1. NbWSe$_4$ (P$\bar{6}$m2), neutral Nb-on-W antisite, 24-site supercell: PBE+D3(BJ) average outward displacement of the defect's nearest neighbors 0.028 Å, largest atomic shift in the host crystal 0.029 Å
2. InTe (C2/m): PBE (remark: doubtful: it includes the strain energy of another functional's geometry) formation energy per atom -0.3 eV per atom [observed: InTe (I4/mcm): formation enthalpy -17.2 kcal/mol (298 K)]
3. Sc$_4$InN$_5$ (Immm), neutral vacant N site (site 2 of 3), pure-element reservoirs, 30-atom supercell: MACE-MPA-0 (machine-learned potential) energy of formation 2.2 eV
4. Cu4Al (R-3m), (0001) surface, 10.4 Å film: EAM (force field) E$_{surf}$ 1.1 J m⁻²
5. 6H-GeC (P6$_3$mc), substitutional Sb on the Ge site (site 3 of 3), substitution level 1/18: GFN1-xTB (tight binding) (remark: doubtful) calculated largest energy gap near the Fermi level 1.578 eV
6. HfNbAlC (P-6m2), Zr substituting for Nb (site 1 of 2), 25% Zr: PBE a 3.209 Å, c-axis length 28.60 Å, average bond length at the dopant site (3 nearest neighbors) 2.273 Å, relative change in volume per atom 2.401 %
7. In$_2$Ga$_4$SeS$_5$, neutral vacant S site (site 1 of 5) in a sheet, 36-site supercell: r2SCAN (remark: doubtful) ionization energy 5.7 eV
8. (001) FeSi-type RhSn surface, film thickness 10.2 Å: optB88-vdW (remark: doubtful: it includes the strain energy of another functional's geometry) E$_{surf}$ 0.9 J m⁻²
9. Sr4HfZrTi2O12 (I4/mmm): MACE-MPA-0 (machine-learned potential) (remark: doubtful: the cell and its end members may not have kept one structure) mixing energy relative to Sr$_2$HfTiO$_6$ and Sr$_2$ZrTiO$_6$ in the P4/mmm structure 0.291 meV atom⁻¹
10. WMoSi$_4$ (P2), substitutional P on the Si site (site 8 of 8), doped with 4.17% phosphorus: r2SCAN a 4.583 Å, b-axis length 7.938 Å, c-axis length 6.604 Å, average bond length at the dopant site (10 nearest neighbors) 2.614 Å, relative change in volume per atom 0.089 %
11. ScTaRu2Si2 (Pmn21), (100) surface, 8.0 Å film: PET-OMat-S (machine-learned potential) E$_{surf}$ 2.3 J m⁻²
12. LaB$_5$C (P4mm): LDA (remark: doubtful: it includes the strain energy of another functional's geometry) formation energy per atom -0.3 eV per atom
13. InAl3O6 (R3), Zr substituting for Al (site 1 of 3), 1 in 12: MACE-MPA-0+D3(BJ) (machine-learned potential) substitution energy 0.2 eV
14. Sn3PbTe4 (Pm-3m): PBE a 6.457 Å
15. 2H-SnS$_2$ (P$\bar{3}$m1), substitutional I on the S site, +1.6% biaxial strain in the (0001) plane, 1/18 doping: PBE+D3(BJ) a 3.728 Å, c-axis length 5.979 Å, average bond length at the dopant site (3 nearest neighbors) 3.002 Å, relative change in volume per atom 4.615 %
16. (110) NaCl-type SnSe surface, film thickness 18.9 Å: HSE03 (remark: doubtful: the step to a band edge, which was taken from another method's bands, may not hold here) calculated bandgap energy 0.0 eV [observed: bulk SnSe (orthorhombic layered (GeS type), Pnma): band gap 0.8 eV (single crystal, 300 K, optical reflectance)]
17. Li2AuGa (F-43m), (110) surface, 8.7 Å film: r2SCAN vacuum work function 3.9 eV
18. LiZnN (F-43m), (110) surface, 6.9 Å film: PBEsol E$_{surf}$ 1.1 J m⁻²
19. Li$_2$Si (R$\bar{3}$m): r2SCAN mean density of states in a window of roughly ±0.4 eV centred on E$_F$ 0.177 states/eV per atom
20. (110) Ba$_2$AgSb surface (Fm$\bar{3}$m), film thickness 14.8 Å: r2SCAN electron affinity (EA) 2.6 eV
21. HfZrTi$_2$O$_8$ (Pm): PBEsol ⟨ε$_∞$⟩ 3.654, orientationally averaged refractive index in the long-wavelength limit 1.911
22. Sn$_2$Si$_4$C$_3$Ge$_3$ (Cm): r2SCAN formation energy per atom 0.4 eV per atom
23. CdAl$_2$S$_2$O$_2$ (Imma): MACE-MPA-0 (machine-learned potential) formation energy per atom -1.6 eV per atom
24. AgAl$_6$ (C2/m), substitutional Cu on the Ag site, substitution level 1/4: PBEsol (remark: doubtful) substitution energy -0.1 eV